Calculated properties

Within PBE, cubic UTc2Sn (Fm-3m, cubic) is found to have an enthalpy of formation of -0.1 eV atom⁻¹.

trigonal BaMnON (P3_1, trigonal) was studied in r2SCAN+rVV10, where its magnetic moment per atom equals 0.0 Bohr magnetons per atom.

Within r2SCAN, hexagonal LuTa2VB8 (P6/mmm, hexagonal) is found to have a magnetic moment per atom of 0.0 Bohr magnetons per atom.

orthorhombic LiYVO4 (Pnma, orthorhombic) was studied in r2SCAN+U, where its magnetic moment per atom equals 0.0 Bohr magnetons per atom.

rhombohedral Ba2ZrO3(TeO3) (R3, rhombohedral) was studied in HSE06, where its volume per atom equals 16 A^3/atom.

Within r2SCAN+U+rVV10, rhombohedral MnNbCl6 (R-3, rhombohedral) is found to have a calculated bandgap of 0.4 eV.

Within PET-OMATPES, in a cluster expansion on structures that the potential relaxed and DFT didn't, hexagonal MnNi3 (P6_3/mmc, hexagonal) is found to have an order–disorder transition temperature from an MLIP-based cluster expansion of 1981 K, a temperature for complete loss of chemical long-range order from an MLIP cluster expansion (CE) of 2016 K, a cluster-expansion antisite content at 1000 K based on a machine-learning force field of 0.4 % and an E_ord (MLIP-CE) of 101 meV/atom.

Within r2SCAN, LaYCu2Se4 (P3m1) is found to have a compression modulus of 63 GPa.

Within r2SCAN, Y2PtGe6 (Amm2) is found to have a magnetic moment per atom of 0.0 Bohr magnetons per atom.

Within r2SCAN, tetragonal BaLuF5 (P4/nbm, tetragonal) is found to have a density of 7.01 g/cm³, an E_compound − E_competing phases of 28 meV/atom and a cohesive energy of the solid of 5.85 eV atom⁻¹.

Within r2SCAN, monoclinic TiVO(PO4) (C2/c, monoclinic) is found to have an enthalpy of formation of -2.7 eV atom⁻¹.

Within PBE, cubic Fe3Co4Ge (Im-3m, cubic) is found to have a volume per atom of 12 A^3/atom.

Within PBE, monoclinic Gd2MnO5 (C2/m, monoclinic) is found to have a maximum on-site magnetic moment of 6.79 μB, a spontaneous magnetization of 0.00 T and a lowest energy among non-FM spin configurations, referenced to FM of -9 meV per magnetic atom.

Within r2SCAN, cubic Ti6ZnGa (Fm-3m, cubic) is found to have an enthalpy of formation of -0.2 eV atom⁻¹.

Within r2SCAN, CsCl-type RbH is found to have a density of 3.16 g/cm³, an E_compound − E_competing phases of 36 meV/atom and a cohesive energy of the solid of 1.76 eV atom⁻¹. Experimentally, RbH (Fm-3m) has a cohesive energy of 82.8 kcal/mol (298 K). Experimentally, RbH (rock-salt, Fm-3m) has a density of 2.59 g/cm³.

cubic MoF3 (Pm-3m, cubic) was studied in PBE, where its enthalpy of formation equals -2.2 eV atom⁻¹.

Within r2SCAN, Fe5Al8 (I-43m) is found to have a volume per atom of 13 A^3/atom.

Within HSEsol, hexagonal CsCuTe (P6_3/mmc, hexagonal) is found to have a calculated bandgap of 1.5 eV.

Within GW (G0W0 from r2SCAN), spinel CdIn2S4 is found to have a calculated bandgap of 2.5 eV. In the lab, it shows a band gap of 2.3 eV (thiospinel, powder, UV-vis/NIR diffuse reflectance).

Within r2SCAN, LiVN2 (R-3m) is found to have a density of 4.09 g/cm³, an E_compound − E_competing phases of 91 meV/atom and a cohesive energy of the solid of 4.88 eV atom⁻¹.

tetragonal CsLi2AsS4 (I-42m, tetragonal) was studied in PBEsol, where its volume per atom equals 24 A^3/atom.

Within the learned potential PET-OMATPES, at its own relaxed structure and not DFT's, tetragonal Cs2V3F13 (I4mm, tetragonal) is found to have an equilibrium volume predicted by a machine-learned interatomic potential of 16.86 A^3/atom, a ML-potential energy of formation for structures optimised with the same potential of -3.117 eV atom⁻¹ and a MLIP energy above competing phases (MLIP-relaxed structures) of 74 meV/atom.

Within r2SCAN+rVV10, VSbO4 (I41md) is found to have an enthalpy of formation of -2.1 eV atom⁻¹.

Mn2GeSe4 (P-42m) was studied in PBE, where its density equals 4.65 g/cm³, its E_compound − E_competing phases equals 66 meV/atom and its cohesive energy of the solid equals 3.49 eV atom⁻¹. When Mn2GeSe4 (orthorhombic) is measured, the density is 5.062 g/cm³ (X-ray density from lattice parameters).